Calculated properties

AgBaGe₃ (I4mm, no. 107) / DFT-PBEsol (remark: without LO-TO splitting) / highest Γ-point phonon frequency: 200 cm^-1
SnAl₂Te (I4̄2d, no. 122) / PET-OMAD-S (machine-learned potential) (remark: without LO-TO splitting) / highest Γ-point phonon frequency: 337 cm^-1
NbMo (Imma) / MACE-MPA-0 (machine-learned potential) (remark: without LO-TO splitting) / highest Γ-point phonon frequency: 238 cm^-1
ε-InSe, +3.38% [11̄00]/[0001] shear strain / HSE06+D3 (remark: without LO-TO splitting) / highest Γ-point phonon frequency: 230 cm^-1; vs experiment: unstrained InSe (P-6m2): highest zone-centre phonon = 226 cm⁻¹ (Raman scattering)
L12 CrNi3 (Pm-3m), -2% uniaxial strain along [001] / DFT (r2SCAN) (remark: without LO-TO splitting) / highest Γ-point phonon frequency: 295 cm^-1
SnCd₂GeP₄ (I4̄, no. 82), (100)-plane biaxial strain: +1.2% / DFT (r2SCAN) (remark: without LO-TO splitting) / highest Γ-point phonon frequency: 359 cm^-1
Ga₅N₄Sb (Imm2, no. 44), fixed Ga₅N₄As cell / DFT-PBEsol (remark: without LO-TO splitting) / highest Γ-point phonon frequency: 674 cm^-1
half-Heusler SnIrNb / DFT-PBEsol (remark: without LO-TO splitting) / highest Γ-point phonon frequency: 197 cm^-1
CaAsH (P2₁/m, no. 11), fixed SrAsH cell / hybrid DFT (HSE06) (remark: without LO-TO splitting) / highest Γ-point phonon frequency: 2006 cm^-1
Ba2IrO4 (I4/mmm), -0.5% uniaxial strain along [110] / DFT (r2SCAN) (remark: without LO-TO splitting) / highest Γ-point phonon frequency: 559 cm^-1
Ca2MgO3 (P-3m1) / N12 (remark: without LO-TO splitting) / highest Γ-point phonon frequency: 566 cm^-1
CuAu-type InCuS₂, (001)-plane biaxial strain: +1% / hybrid DFT (HSE06) (remark: without LO-TO splitting) / highest Γ-point phonon frequency: 305 cm^-1; vs experiment: unstrained InCuS2 (I-42d): highest zone-centre phonon = 328 cm⁻¹ (infrared spectroscopy)
Co₂TaB₂ (I4/mmm, no. 139) / hybrid DFT (HSE06) (remark: without LO-TO splitting) / highest Γ-point phonon frequency: 653 cm^-1
HgRbCsO₂ (I4mm, no. 107) / DFT (r2SCAN) (remark: without LO-TO splitting) / highest Γ-point phonon frequency: 615 cm^-1
Ti2AuC (R3m) / DFT-PBEsol (remark: without LO-TO splitting) / highest Γ-point phonon frequency: 652 cm^-1
Al₂Pt₃Mo (P4/mmm, no. 123) / SevenNet-l3i5 (machine-learned potential) (remark: without LO-TO splitting) / highest Γ-point phonon frequency: 305 cm^-1